According to DFT (PBEsol), KYS2 (R-3m) has an average volume per atom of 25.1 A^3/atom. As measured, it has a volume of 25.54 Å³/atom (293 K, diffraction). At the PBE+D3(BJ) level, a two-dimensional (2D) nanosheet of Ta2SnSe6 (C2/m) (1 layer) shows a work function of 5.13 eV. At the vdW-DF-C09 level, the point defect Li_Ni (site 4 of 4) in MnFe2Ni9 (P4/mmm) (11.1% Li) shows a density of states within about 0.4 eV of the Fermi energy of 0.820 states/eV per atom, a spin polarization ratio near the Fermi energy of -31.29 %, a total magnetization of the cell of 13.44 μ_B and a max. atomic spin moment m_s of 3.245 μ_B. According to PET-OMAD-S (machine-learned potential), PbSnGeTe4 (R3m) (remark: doubtful: it includes the strain energy of another functional's geometry) has a formation energy of -0.17 eV per atom. At the DFT (PBE) level, a (010)-oriented CuGaSSe surface (Cc) (7.8 Å film) shows an electron affinity χ of 4.08 eV. According to DFT (PBEsol), a (10-10)-oriented Cd3MgZn2O6 surface (P31m) (15.2 Å film) has a VBM depth below vacuum of 5.82 eV. According to PBE+U, the (10-10) surface plane of CoF3 (cobalt trifluoride) (R-3c) (5.9 Å film) (remark: not the ground state; doubtful: it includes the strain energy of another functional's geometry) has a surface formation energy of 0.15 J m-2. At the DFT (PBEsol) level, a (100)-oriented GdCuAl3 surface (I4mm) (6.2 Å film) shows a surface formation energy of 1.54 J m-2. According to MACE-MPA-0 (machine-learned potential), HfTiNbN3 (Imm2) has an average volume per atom of 10.8 A^3/atom. According to revTPSS, a two-dimensional (2D) nanosheet of WSSe (remark: doubtful) has a VBM depth below vacuum of 5.80 eV. According to DFT (PBE), the point defect Zn_Pd in PdPb2 (I4/mcm) (1 in 8) has an a of 7.087 angstrom, a lattice parameter c of 5.885 angstrom, an average nearest-neighbor distance at the 10-coordinate dopant site of 3.031 angstrom and a relative change in volume per atom of 1.271 %. According to DFT (PBEsol), a (111)-oriented fcc cobalt surface (10.0 Å film) has a surface formation energy of 2.48 J m-2. As measured, Co (Fm-3m) has a mean surface energy of 2.282 J/m² (high temperature, near melting point). According to DFT (PBEsol), the point defect Ba_La (site 1 of 3) in Cs3La3Si2I4 (Cc) (1 in 6) (remark: doubtful: it includes the strain energy of another functional's geometry) has a substitution energy of -0.22 eV. At the r2SCAN meta-GGA level, the point defect Sc_Zr in HfZrN2 (P-1) (1 in 8) shows a density of states within about 0.4 eV of the Fermi energy of 0.291 states/eV per atom. According to DFT-LDA, Sn3PbSe2S2 (P4/mmm) has an average volume per atom of 24.7 A^3/atom. At the MACE-MPA-0+D3(BJ) (machine-learned potential) level, a two-dimensional (2D) nanosheet of WMoTe4 (Cm) (3 layers) shows a cleavage energy E_cl of 0.56 J m-2. At the PBE+D3(BJ) level, I substituting for Se in Sn2S3Se (Pmc21) (1 in 4) (remark: doubtful) shows a substitution energy of -0.02 eV. At the DFT (PBEsol) level, the neutral point defect V_Bi (next to 2 Se and 4 Te) in a sheet of Bi4SeTe5 (20-atom cell) (remark: doubtful: the cell, or its vacuum, may be too small for this result) shows a work function of 5.33 eV. At the TPSS level, the (100) surface plane of In2Te5 (diindium pentatelluride) (I4/m) (12.0 Å film) (remark: doubtful: it includes the strain energy of another functional's geometry) shows a surface formation energy of 0.14 J m-2. According to DFT (PBEsol), a (100)-oriented t-hafnium oxide surface (9.0 Å film) (remark: doubtful: it includes the strain energy of another functional's geometry) has a surface formation energy of 1.63 J m-2. At the DFT (PBEsol) level, the neutral point defect V_Ta in TiTaAl2 (Pmmm) (32-atom cell, from the pure elements) shows a defect formation enthalpy ΔH_f of 1.75 eV. According to r2SCAN meta-GGA, vacancy-ordered double perovskite Rb2WCl6 (Fm-3m) has an a of 9.952 angstrom. When it is measured, a = 10 Å (K2PtCl6 type, X-ray powder diffraction). At the HSEsol level, NaMgBO3 (C2/c) shows a calculated width of the largest electronic gap close to E_F of 5.536 eV and a calculated occupied-unoccupied gap of 5.536 eV. At the r2SCAN meta-GGA level, a (0001)-oriented Ag3Cd surface (P63/mmc) (7.2 Å film) (remark: doubtful: it includes the strain energy of another functional's geometry) shows a surface formation energy of 0.76 J m-2.